DFT results

[CAM-B3LYP] TaV3O10 in P-4m2, N substituting for O (next to 1 V), 10% N (remark: doubtful): computed max. energy gap near EF = 4.269 eV
[DFT (PBEsol)] uranium copper oxide UCuO₄ in P2₁/c, monoclinic: mean atomic volume = 12.9 A^3/atom
[vdW-DF3-opt1] B2 IrAl in Pm3̄m, cubic, Li_Al center, 1 in 16: substitutional energy = -0.01 eV
[r2SCAN meta-GGA] strontium ruthenium nickel silicide SrRuNiSi₂ in I4̄m2, tetragonal, Cu_Ni center, 1 in 5: length of lattice vector a = 4.014 Å, c = 10.88 Å, average distance from the dopant site to its 4 nearest neighbors = 2.413 Å, volume change per atom = 0.263 %
[BEEF-vdW] barium cuprate in P4/mmm, tetragonal, Se_O center, 1 in 16: electronic DOS in a window of about ±0.4 eV centered on the Fermi energy = 0.297 states/eV per atom
[DFT-LDA] beta-digallium triselenide in Cc, monoclinic, Mo_Ga center (site 1 of 2), 1 in 12 (remark: doubtful: it includes the strain energy of another functional's geometry): substitutional energy = 2.88 eV
[r2SCAN+D3(BJ)] S2 Se8 Sn5 in C2/m, monoclinic, ultrathin sheet, 1 layer: ionization energy = 6.37 eV
[DFT-LDA] Ge1 S1 Se9 Sn4 in Cm, monoclinic (remark: doubtful: it includes the strain energy of another functional's geometry): formation energy per atom = -0.31 eV per atom
[HSE06 hybrid DFT] scandium aluminum nitride ScAlN₂ in P3m1, trigonal, (112̄0) slab, 6.6 Å film: ionization energy = 5.20 eV
[DFT (PBEsol)] intermetallic PdCu₄(010) in C2/m, monoclinic, 3.7 Å film: computed bandgap = 0.00 eV
[DFT (PBEsol)] Cu1 P1 S1 in Pnma, orthorhombic, Cuᵢ (q = 0) center, 24-atom cell, from the pure elements: formation energy E_f = 1.50 eV
[r2SCAN+D4] selenium monosulfide in P2₁2₁2₁, orthorhombic, Cl_Se center (site 2 of 2), 1 in 16: net spin magnetic moment per cell = 1 Bohr magnetons, maximum site-projected spin moment = 0.321 Bohr magnetons
[HSE06 hybrid DFT] Br3 Cl1 Co4 Se4 in P1, triclinic (remark: doubtful: it includes the strain energy of another functional's geometry): mixing enthalpy with respect to C2/m CoSeBr and C2/m CoSeCl = 1.137 meV per atom
[DFT-LDA] tin germanide Sn₅Ge₁₁ in P1, triclinic, V_Sn (q = 0) center (site 1 of 5), 48-atom cell: electronic DOS in a window of about ±0.4 eV centered on the Fermi energy = 0.174 states/eV per atom
[r2SCAN meta-GGA] zirconium monosulfide in I4₁md, tetragonal: mean atomic volume = 17.9 A^3/atom; vs measured: ZrS (P4/nmm): volume 19.88 Å³/atom (diffraction)
[PBEsol+D3] tricalcium aluminate in I4/mmm, tetragonal, Se_O center (next to 1 Al), 1 in 30: computed max. energy gap near EF = 2.485 eV, computed HOMO-LUMO energy gap ΔEHL = 2.485 eV
[vdW-DF2] LaZnIn in P63mc, Cd substituting for In, 1 in 8: electronic DOS in a window of about ±0.4 eV centered on the Fermi energy = 0.628 states/eV per atom
[WC] Cl4 H1 Na5 in I4/mmm, tetragonal: lowest ω_opt(Γ) (< 0 if imaginary) = 23.76 cm-1
[HSE06 hybrid DFT] MgZn3Sn2O8 in Imm2, neutral O vacancy (next to 1 Sn and 3 Zn), 28-atom cell, from the pure elements (remark: doubtful: it includes the strain energy of another functional's geometry): formation energy E_f = 4.13 eV
[DFT (PBEsol)] intermetallic Ni₂Sn₃ in P6₃/mmc, hexagonal: electronic DOS in a window of about ±0.4 eV centered on the Fermi energy = 0.348 states/eV per atom
[HSE06 hybrid DFT] orthorhombic lanthanum yttrium oxide: length of lattice vector a = 6.068 Å, lattice constant b = 8.531 Å, c = 5.864 Å; vs measured: a = 6.086, b = 8.511, c = 5.89 Å (powder, diffraction, on the paper's own axes)
[r2SCAN+rVV10] hafnium cobalt silicide HfCoSi in Pnma, orthorhombic, (010) slab, 3.8 Å film: surface energy σ = 2.83 J/m²
[HSE06 hybrid DFT] intermetallic Ir₄Co₅(100) in I4/mmm, tetragonal, 7.7 Å film (remark: doubtful: the run may have ended in a false, metastable or unconverged electronic or spin state): work function Φ = 4.49 eV
[PBEsol+D3(BJ)] C1 Ge1 Pb2(112̄0) in R3m, rhombohedral, 4.0 Å film: ionization energy = 4.48 eV
[HSE06 hybrid DFT] Co1 I1 Te1 in C2/m, monoclinic, ultrathin sheet, 2 layers: ionization energy = 5.41 eV
[vdW-DF] calcium hafnium tin nitride Ca₃Hf₂SnN₆ in C2/m, monoclinic: mean atomic volume = 13.8 A^3/atom
[PBEsol+DMFT] intermetallic Pd₅Ni₄(001) in Immm, orthorhombic, 10.8 Å film: largest lasting magnetic moment of any d shell in the paramagnetic regime = 0.956 Bohr magnetons, largest instantaneous d-shell magnetic moment = 1.056 Bohr magnetons
[r2SCAN meta-GGA] intermetallic Ru₄FeAl₅ in P4/mmm, tetragonal: magnetic moment per atom = 0.25 μB per atom
[HSE12s] intermetallic MgYNiCu in F4̄3m, cubic, Cd_Mg center, 1 in 8: electronic DOS in a window of about ±0.4 eV centered on the Fermi energy = 0.558 states/eV per atom
[r2SCAN meta-GGA] Sr8Mg4In12Al15Cd in I-4m2: length of lattice vector a = 9.203 Å, c = 23.79 Å
[HSE06 hybrid DFT] intermetallic Hf₂V₃Pt in R3̄m, rhombohedral, Pd_Pt center, 1 in 4: substitutional energy = 1.51 eV
[MS1] Cr2Mn, (0001) film, about 12 Å thick ({111} on the underlying cubic axes), with W for the outermost Cr (remark: doubtful): electronic DOS in a window of about ±0.2 eV centered on the Fermi energy = 0.586 states/eV per atom, spin polarisation of the electronic states near the Fermi level = 28.37 %, maximum site-projected spin moment = 2.186 Bohr magnetons